Simulation summary

[SevenNet-l3i5 (machine-learned potential)] monoclinic SnSi5C6 [Cm, No. 8], (001)-plane biaxial strain: -2%: energy relative to the unstrained cell = 14.03 meV/atom, mean in-plane stress, positive in tension = -10.28 GPa
[DFT-PBE] rhombohedral ordered LiTa0.5Nb0.5O3 [R3, No. 146] (remark: doubtful): mean electron mass = 1.41 m_e
[DFT-PBE] SnGeSi2O8 [P2/m], +1.2% biaxial strain in the (001) plane: lattice constant a = 4.493 Å, lattice constant b = 2.927 Å, lattice constant c = 8.820 Å, density = 5.377 g/cm³, mean distance to the nearest neighbour = 1.850 Å, shortest distance from Ge to its first shell of neighbours = 1.919 Å
[DFT (LDA)] GaN (gallium nitride): shear modulus (Hill average) = 109.8 GPa, Young's modulus (Hill average) = 278.1 GPa, elastic constant C11 = 355.9 GPa, elastic constant C12 = 135.4 GPa, elastic constant C13 = 100.5 GPa; vs expt.: shear modulus 121 GPa (hexagonal, Voigt average of measured single-crystal stiffnesses), Young's modulus 290 GPa, C11 374 GPa (wurtzite), C12 145 GPa (wurtzite, single crystal, bulk), C13 106 GPa (single crystal, 300 K)
[rev-vdW-DF2] trigonal HfSSe [P-3m1, No. 164], pressurized to 8 GPa: lowest optical phonon at the zone centre (negative if imaginary) = 43.47 cm⁻¹
[HSE06@PBE] MoSe2 (molybdenum diselenide), isolated sheet: calculated smallest direct gap = 1.978 eV
[HSE06@PBE] monoclinic HfGeSi4N8 [Pm, No. 6]: calculated band gap = 4.2 eV
[rev-vdW-DF2] hexagonal MoSnTe4 [P-6m2, No. 187]: density of states within about 0.2 eV of the Fermi level = 0.379 states/eV per atom